Computed values

strontium iron oxide (SrFeO₂) (space group P4/mmm), ↑↓↑↓ spin stacking of (100) planes by DFT-LDA => largest local magnetic moment (spin contribution) 2.210 μ_B, energy relative to the ferromagnetically initialized state 110.5 meV per Fe atom [experimental value: SrFeO2 (P4/mmm): ordered moment = 3.6 μB (for Fe, 10 K, neutron powder diffraction)]
Er-Ni-Ag compound ErNi₄Ag (space group F4̄3m), (001)-plane biaxial strain: -1% by r2SCAN meta-GGA => largest local magnetic moment (spin contribution) 2.858 μ_B, half-trace of the in-plane stress tensor (compression negative) -2.191 GPa
Ba₃CoO₄F (space group I4/mcm) by r2SCAN meta-GGA => largest local magnetic moment (spin contribution) 2.880 μ_B
NiPS3 (space group C2/m), +1% biaxial strain in the (001) plane by SCAN => largest local magnetic moment (spin contribution) 1.384 μ_B [experimental value: unstrained NiPS3 (monoclinic layered honeycomb, C2/m): ordered moment = 1.05 μB (for Ni, quoted from earlier experiment)]